Q: What does HSE06 give for Sc2S3 (space group Fddd) (-1.6% uniaxial strain along [001]) (remark: doubtful)?
A: The m_e* is 0.45 m_e.

Q: What does PBEsol give for KAuSe2O8 (space group P-1)?
A: The static dielectric constant is 5.3.

Task: estimate the r²SCANh result for RbInS2 (space group R-3m).
Answer: theoretical energy gap 2.98 eV

Task: estimate the AM05 result for RbLiZnS2 (space group I-4m2).
Answer: cell volume per atom 21.2 A^3/atom

Q: What does r2SCAN give for Nb4V2Mo3 (space group P-3m1) (-1% biaxial strain in the (0001) plane)?
A: The ε_zz (z normal to the (0001) plane) is 1.441 %.

Q: What does PBEsol give for CsNa3S2 (space group P-4m2)?
A: The frequency of the lowest Γ-point optical mode (negative values denote imaginary frequencies) is -26.99 cm^-1.

Q: What does MACE-MPA-0 (machine-learned potential) give for Pd4Co5Ni (space group P-6m2) (remark: without LO-TO splitting)?
A: The highest optical phonon frequency at Γ is 263 cm^-1.

When unstrained NbCrN (P4/nmm) is measured, the volume is 11.36 Å³/atom (diffraction).
Q: What does SOGGA give for Z phase (NbCrN) (+0.8% biaxial strain in the (100) plane)?
A: The cell volume per atom is 10.9 A^3/atom.